formula & symmetry & system & functional & remark & result & measured \\
\hline
FeMn4Ni5 & P4/m & - & r2SCAN & - & ρ_calc 7.69 g cm⁻³; decomposition energy ΔE_d (compound minus competing phases) 40 meV per atom; cohesive energy per atom 4.30 eV per atom; total DOS at the Fermi energy 0.61 per eV per atom & - \\
Al7Ca3Cu2 & R-3m & - & r2SCAN & - & ρ_calc 3.17 g cm⁻³; cohesive energy per atom 3.62 eV per atom; total DOS at the Fermi energy 0.36 per eV per atom & - \\
Os6PdRe3 & Amm2 & - & r2SCAN & - & bulk modulus B_0 395 GPa & - \\
BaCO3·H2O & P2_1/m & - & HSE06 & - & calculated bandgap 6.20 eV & - \\
ILuO4Y2 & Cmc2_1 & - & HSE06 & - & mean atomic volume 17.4 Å3/atom & - \\
Gd4N2S3 & C2/m & - & r2SCAN & - & largest local moment 6.84 Bohr magnetons; spontaneous magnetization 0.00 T; magnetic energy difference ΔE = E_other − E_FM (lowest-energy other order) -4 meV per magnetic atom & - \\
Mn2Ni3Pt3 & R-3m & - & PBE & - & ρ_calc 13.42 g cm⁻³; decomposition energy ΔE_d (compound minus competing phases) 38 meV per atom; cohesive energy per atom 5.07 eV per atom; total DOS at the Fermi energy 0.66 per eV per atom & - \\
Al2O4V & Imma & element: V & PBEsol+U+V (U and V by linear response) & - & largest atomic magnetic moment from PBEsol+U+V 2.19 Bohr magnetons & - \\
full-Heusler Co2FeGa & - & - & r2SCAN & - & magnetic moment per atom 1.29 Bohr magnetons per atom & saturation moment per atom 1.292 μB \\
LaI & P-6m2 & - & r2SCAN+rVV10 & - & formation energy per atom -1.25 eV per atom & - \\
BaFe2Si2O8 & P321 & - & r2SCAN+U & - & mean atomic volume 15.6 Å3/atom & - \\
BiCaRb & P4/nmm & - & r2SCAN+rVV10, under hydrostatic pressure & - & bulk modulus B under hydrostatic conditions 19 GPa & - \\
Cs2Hf2O5 & C2/m & - & HSE06 & - & mean atomic volume 20.5 Å3/atom & - \\
InKS6Sn2 & C2/m & - & r2SCAN & - & magnetic moment per atom 0.00 Bohr magnetons per atom & - \\
K4O8Pb3 & R-3m & - & r2SCAN & - & magnetic moment per atom 0.00 Bohr magnetons per atom & - \\
B5BeY3 & P-62m & - & PBE & - & formation energy per atom -0.45 eV per atom & - \\
O6Ra2SbTl & Fm-3m & - & r2SCAN & - & ρ_calc 9.39 g cm⁻³; decomposition energy ΔE_d (compound minus competing phases) -50 meV per atom; cohesive energy per atom 4.50 eV per atom; total DOS at the Fermi energy 0.02 per eV per atom & - \\
Mg4CoO5 & I4/m & - & r2SCAN+U & - & ρ_calc 4.19 g cm⁻³; decomposition energy ΔE_d (compound minus competing phases) 1 meV per atom & - \\
CoO4Te & I4_1md & - & r2SCAN+U & - & mean atomic volume 11.2 Å3/atom & - \\
Fe2O6W & I4/mmm & - & PBE & - & ρ_calc 2.41 g cm⁻³; decomposition energy ΔE_d (compound minus competing phases) 30 meV per atom; cohesive energy per atom 5.75 eV per atom & - \\
CoGe3Lu & Cmmm & - & r2SCAN & - & ρ_calc 8.67 g cm⁻³; decomposition energy ΔE_d (compound minus competing phases) 19 meV per atom; cohesive energy per atom 4.57 eV per atom; total DOS at the Fermi energy 0.50 per eV per atom & - \\
AgCrSe2 & R-3m & - & r2SCAN+rVV10 & - & largest local moment 2.99 Bohr magnetons; spontaneous magnetization 0.00 T; magnetic energy difference ΔE = E_other − E_FM (lowest-energy other order) -5 meV per magnetic atom & AgCrSe2 (hexagonal delafossite-type, polar R3m): saturation moment per atom 0.7 μB (single crystal, in a saturating field, pulsed-field magnetization); AgCrSe2 (layered R3m, ordered Ag): ordered moment 2.58 μB (for Cr, 1.5 K, neutron powder diffraction) \\
Fe3Si4Zr2 & Cmce & - & r2SCAN & - & G-modulus 79.1 GPa; Young's modulus E 202 GPa & - \\
LaSc(BO3)2 & R-3c & - & PBE & - & magnetic moment per atom 0.00 Bohr magnetons per atom & - \\
CrFLaO4 & Pnma & - & a learned potential, harmonic, on a structure that the potential relaxed and DFT didn't & - & minimum optical mode frequency at Γ from a machine-learning force field (MLFF, imaginary modes negative) 8 cm^-1; highest Γ-point phonon frequency without LO-TO splitting (machine-learning potential) 1014 cm^-1; lowest cell-doubling zone-boundary phonon frequency (MLIP, imaginary modes shown as negative) 13 cm^-1; frequency of the most unstable phonon mode with a machine-learned interatomic potential (negative, or 0 if all modes are stable) 0 cm^-1; highest phonon wavenumber calculated with a machine-learning force field 1023 cm^-1; average vibrational frequency calculated with a machine-learned force field 357 cm^-1 & - \\
CsP3O8 & P1 & - & DD-r2SCANH with spin-orbit coupling & - & calculated bandgap 10.00 eV & - \\
YAuSb2 & P4/nmm & - & r2SCAN & - & ρ_calc 9.06 g cm⁻³; decomposition energy ΔE_d (compound minus competing phases) 64 meV per atom; cohesive energy per atom 3.87 eV per atom; total DOS at the Fermi energy 0.30 per eV per atom & - \\
Be2LiN2Na & I4/mcm & - & HSE06 & - & calculated bandgap 3.47 eV & - \\
Ba3Cl2Lu2O5 & I4/mmm & - & HSE06 & - & calculated bandgap 5.18 eV & - \\
AlF5Tl2 & Cmcm & - & r2SCAN & - & ρ_calc 6.04 g cm⁻³; decomposition energy ΔE_d (compound minus competing phases) 12 meV per atom & - \\
Ba5Sb3 & P6_3/mcm & - & r2SCAN & - & calculated E_g (direct) 0.43 eV & - \\
GdYH3 & Fd-3m & - & r2SCAN & the magnetic order is undecided & magnetic moment per atom 0.00 Bohr magnetons per atom & - \\